Calculated properties

compound  space group  method  result  measured
strontium yttrium niobate  Fm-3m  DFT-r2SCAN  calculated electronic band gap 3.55 eV  Sr2YNbO6 (P21/c): band gap 3.9 eV (powder, diffuse reflectance)
LiSr2MnN4  P21  DFT-r2SCAN  ΔHf -0.74 eV per atom  -
VCd2BiO6  Cmc2_1  DFT-HSE06  calculated electronic band gap 3.56 eV  band gap 2.78 eV (powder, 295 K, diffuse reflectance)
Y3Li2Rb4H11  I4mm  DFT-PBE  calculated density 2.65 g/cm3; energy above the convex hull of competing phases 54 meV/atom; crystal binding energy relative to isolated atoms 2.59 eV per atom; density of states at the Fermi level 0.20 per eV per atom  -
double perovskite caesium silver indium bromide  Fm-3m  DFT-r2SCAN  calculated density 4.75 g/cm3; energy above the convex hull of competing phases -7 meV/atom; crystal binding energy relative to isolated atoms 2.84 eV per atom  -
V3SBr7  P3m1  r2SCAN+U+rVV10  largest local moment 1.80 μB; saturation magnetic polarisation Js 0.25 T; energy advantage of parallel spin alignment over the best alternative arrangement 1 meV per magnetic atom  -
BiMgCs  P4/nmm  r2SCAN+rVV10  shear modulus of elasticity 11 GPa; modulus of elasticity 28 GPa  -
HgAgSI  Pmma  r2SCAN+D4  calculated electronic band gap 1.69 eV  -
trilithium tantalate  I-42m  DFT-HSE06  calculated electronic band gap 6.96 eV  Li3TaO4 (alloy, Fm-3m): band gap 4.65 eV
CaSiAs2  I-42d  r2SCANh  calculated minimum vertical gap between the valence and conduction bands 2.24 eV; calculated density 3.75 g/cm3; energy above the convex hull of competing phases 72 meV/atom  -
Mg4S3Br2  P-3m1  r2SCAN+rVV10  cell volume per atom 20.3 Å^3/atom  -
LuLaSrO4  Pmc2_1  r2SCAN+rVV10  cell volume per atom 15.3 Å^3/atom  -
α-magnesium dihydride  P4_2/mnm  DFT-PBE  calculated density 1.42 g/cm3; energy above the convex hull of competing phases -182 meV/atom; crystal binding energy relative to isolated atoms 2.19 eV per atom  density 1.4 g/cm³, cohesive energy 2.27 eV per atom
Mg2LiKH6  P-31m  PBEsol, Reuss's bound at 300 K  bulk modulus in the Reuss approximation at room temperature calculated with the PBEsol functional 19 GPa  -
Li3RhH4  Cmcm  DFT-r2SCAN  Bader charge on H -0.52 e  -
IrLaSi3  I4mm  DFT-PBE  calculated density 7.54 g/cm3; energy above the convex hull of competing phases -82 meV/atom; crystal binding energy relative to isolated atoms 5.90 eV per atom; density of states at the Fermi level 0.33 per eV per atom  -
Ni3SrO6  C2/m  r2SCAN+U  ΔHf -1.42 eV per atom  -
KBr2Cl  P2_13  DFT-r2SCAN  shear modulus of elasticity 3 GPa; modulus of elasticity 8 GPa  -
Pt2CaSi2  I4/mmm  DFT-r2SCAN  cell volume per atom 17.4 Å^3/atom  -
InZn2NaSe4  R-3m  r2SCAN+rVV10  cell volume per atom 23.2 Å^3/atom  -
K4(CO3)(O2)  P-1  DFT-r2SCAN  energy above the convex hull of competing phases 34 meV/atom  -
rubidium fluosilicate  P-3m1  DFT-HSE06  calculated minimum vertical gap between the valence and conduction bands 9.35 eV; calculated density 3.66 g/cm3; energy above the convex hull of competing phases 18 meV/atom  Rb2SiF6 (Fm-3m): density 3.3383 g/cm³ (293 K)
Mn2Cs4F11  I4mm  r2SCAN+U  cell volume per atom 20.9 Å^3/atom  -
Mg2CrWO6  R3  DFT-PBE  magnetic moment per atom 0.40 μB/atom  -
Rb2S  Pbcm  DFT-r2SCAN  magnetic moment per atom 0.00 μB/atom  -
UCdPb2O6  P2_1/c  DFT-r2SCAN  cell volume per atom 15.4 Å^3/atom  -
Co2Na2Si2O7  C2  DFT-r2SCAN  cell volume per atom 12.7 Å^3/atom  -
Co3FeMn6  P4/nmm  DFT-r2SCAN  largest local moment 3.75 μB; saturation magnetic polarisation Js 0.00 T; absolute value of the spin polarization at EF 0.0 %; energy advantage of parallel spin alignment over the best alternative arrangement -131 meV per magnetic atom  -
LiV2O5  Cmc21  r2SCAN+U  cell volume per atom 12.5 Å^3/atom  LiV2O5 (Cmcm): volume 12.53 Å³/atom (diffraction)
Cu2Pt5NaK  R-3m  DFT-r2SCAN  magnetic moment per atom 0.00 μB/atom  -
ThCoN  P4/nmm  DFT-r2SCAN  magnetic moment per atom 0.00 μB/atom  -
Na2LiCuS2  P-42m  r2SCAN+rVV10  calculated density 2.77 g/cm3; energy above the convex hull of competing phases 137 meV/atom; crystal binding energy relative to isolated atoms 3.33 eV per atom  -